Computed values

[PBEsol] monoclinic CoNi₃O₄ (space group P2/m, #10), -1.5% uniaxial deformation along [100]: largest spin moment on one atom = 2.296 μB, energy relative to the unstrained cell = 1.039 meV/atom, uniaxial stress, positive in tension = -2.307 GPa
[B3LYP] cubic NiTiF₆ (space group Fm-3m, #225): largest spin moment on one atom = 1.802 μB
[B3LYP] triclinic NaMnO₂ (space group P-1, #2): largest spin moment on one atom = 3.646 μB; vs expt.: ordered moment 2.92 μB (for Mn, neutron powder diffraction)
[r2SCAN] orthorhombic CoAu₂O₄ (space group Pnma, #62): largest spin moment on one atom = 2.650 μB
[HSE06] NiO, 2D sheet: largest spin moment on one atom = 1.222 μB
[r2SCAN] orthorhombic Lu₂FeO₄ (space group Cmce, #64): largest spin moment on one atom = 3.540 μB
[r2SCAN+rVV10] CuFeHf2O6 (space group R3): largest spin moment on one atom = 3.891 μB
[HSE06] rhombohedral ZnNiFe₄O₈ (space group R3m, #160): largest spin moment on one atom = 4.232 μB
[r2SCAN+D3(BJ)-ATM] orthorhombic HfNbTi₂O₈ (space group Cmm2, #35), [100]–[001] shear strain: +3%: largest spin moment on one atom = 0.308 μB
[vdW-DF-cx] cubic BaSrFeBiO₆ (space group F-43m, #216), +1% uniaxial deformation along [110] (remark: not the ground state): largest spin moment on one atom = 2.428 μB
[PBE+U] orthorhombic Eu₂Cu₃As₄ (space group Ibam, #72): largest spin moment on one atom = 6.710 μB
[PBEsol] monoclinic CuMnO₂: largest spin moment on one atom = 3.200 μB; vs expt.: ordered moment 3.03 μB (for Mn, 4 K, neutron powder diffraction)